TPSS gives BaPbSn2O6 (space group No. 123) (P = 15 GPa) (remark: doubtful) a harmonic mean of the directional hole effective masses of 1.305 m0. rev-vdW-DF2 predicts that FeNi3Si8 (space group No. 65) has a calculated band gap of 0.00 eV. LDA predicts that AlB2-type TaB2 has a density of states within about 0.2 eV of the Fermi energy of 0.317 states/eV per atom and an avg. Fermi velocity v_F of 8.985 10⁵ m/s. SCAN gives Hf2Zr (space group No. 164) (P = 1 GPa) a density of states within about 0.2 eV of the Fermi energy of 0.763 states/eV per atom. PBEsol gives C7Si (space group No. 156) a crystal density of 3.443 g cm⁻³, an avg. NN distance r_NN of 1.572 Å, a lattice constant a of 2.654 Å, a c lattice constant of 8.871 Å and an average C-site bond length (4 nearest neighbors) of 1.622 Å. PBE gives Hf4InAlC2 (space group P-6m2) a crystal density of 10.55 g cm⁻³, an avg. NN distance r_NN of 2.474 Å, a lattice constant a of 3.305 Å, a c lattice constant of 14.64 Å and an average Hf-site bond length (3 nearest neighbors) of 2.275 Å. r2SCAN predicts that Sr3Zr2SnO9 (space group No. 123) (at the lattice parameters of Sr3Ti2SnO9) has a calculated band gap of 4.27 eV. PBEsol gives Hf3NbO8 (space group No. 38) (-1% uniaxial deformation along [010]) a longest Hf–neighbour distance in the first coordination sphere of 2.362 Å and an average transverse strain of 0.342 %. PBEsol gives PbSi5N8 (space group No. 166) (under biaxial strain of +3% in the (0001) plane) a softest optical mode frequency at q = 0 (negative if unstable) of 118.9 1/cm. MACE-MPA-0 (machine-learned potential) predicts that LuGa2AlO6 (space group No. 146) (remark: without LO-TO splitting) has a top zone-centre optical mode of 648 1/cm. PET-OMat-S (machine-learned potential) gives Rb2PdBr4 (space group P4/mmm) a bulk modulus B_0 of 9 GPa. LDA predicts that ZrO2 (space group P42/nmc) (+2.4% uniaxial strain along [110]) has a calculated band gap of 3.71 eV. When unstrained ZrO2 (tetragonal, P42/nmc) is measured, the band gap is 5.8 eV. PBE predicts that Hg2PCl (space group No. 156) has a density of states within about 0.2 eV of the Fermi energy of 0.156 states/eV per atom. PBEsol+U predicts that MnGeO4 (space group Cmmm) (-1% biaxial strain in the (001) plane) has a max. atomic spin moment m_s of 2.908 μ_B. SevenNet-0 (machine-learned potential) predicts that La2ScGaO6 (space group P-6m2) (remark: without LO-TO splitting) has a top zone-centre optical mode of 699 1/cm. PBE+D3(BJ) predicts that Ta2Mo2O11 (space group No. 166) has a lattice constant a of 5.677 Å, a c lattice constant of 25.28 Å, a crystal density of 5.152 g cm⁻³, an avg. NN distance r_NN of 1.814 Å, a shortest bond length from Ta to its first coordination sphere of 1.920 Å and a longest Ta–neighbour distance in the first coordination sphere of 2.050 Å. As measured, it has a = 5.625, c = 25.151 Å (296 K, powder X-ray diffraction). PBEsol gives ZrNi (space group Pnma) an atomic volume of 16.2 Å^3/atom. Experiment gives ZrNi (Cmcm) a volume of 16.65 Å³/atom (diffraction). LDA gives MgGaAlO4 (space group No. 74) (under biaxial strain of -2% in the (001) plane) a calculated band gap of 3.69 eV. SevenNet-0 (machine-learned potential) predicts that PtNi2Si6 (space group P-3m1) has a softest optical mode frequency at q = 0 (negative if unstable) of 30.42 1/cm. vdW-DF-cx gives SrCaRu2O6 (space group No. 123) a max. atomic spin moment m_s of 0.885 μ_B. PBEsol predicts that RuCo2NiSi8 (space group No. 123) has an atomic volume of 13.2 Å^3/atom. r2SCAN+D3(BJ) gives WMo3S8 (space group No. 25) (under biaxial strain of +1% in the (010) plane) an atomic volume of 18.2 Å^3/atom. PBEsol gives CsGeI2Br (space group No. 47) (under biaxial strain of +0.8% in the (001) plane) an atomic volume of 38.0 Å^3/atom. PBE gives Sc2LuAlO6 (space group No. 146) (at the lattice parameters of Sc2BiAlO6) an avg. NN distance r_NN of 2.047 Å and an average Lu-site bond length (3 nearest neighbors) of 2.181 Å. PET-OMat-S (machine-learned potential) gives Ru2Ni2SiGe (space group No. 156) a formation energy of -0.27 eV/atom. PBE gives MoNi2Si6 (space group No. 164) (P = 5 GPa) a lattice constant a of 3.718 Å, a c lattice constant of 10.37 Å, a crystal density of 5.107 g cm⁻³, an avg. NN distance r_NN of 2.331 Å and an average Ni-site bond length (8 nearest neighbors) of 2.321 Å. PBE gives La8NiAl3 (space group No. 186) a lattice constant a of 10.83 Å and a c lattice constant of 6.974 Å. revTPSS gives Mn6RuPtN2 (space group No. 123) (remark: doubtful) a total magnetic moment per atom of 1.18 μ_B/atom. PBE gives HfNb5N6 (space group No. 187) a density of states within about 0.4 eV of the Fermi energy of 0.239 states/eV per atom. PBE+D3(BJ) gives PtSeTe (space group No. 164) (P-3m1 ordering, 25% unlike pairs) an atomic volume of 21.9 Å^3/atom. PET-OMat-S (machine-learned potential) gives SbB2N3 (space group No. 12) (remark: doubtful: it relaxed to a cell whose proportions differ from the given one's by over 8%) an atomic volume of 14.6 Å^3/atom. PBE gives TiVO4 (space group No. 65) (under biaxial strain of -0.5% in the (010) plane) a total magnetic moment per atom of 0.17 μ_B/atom.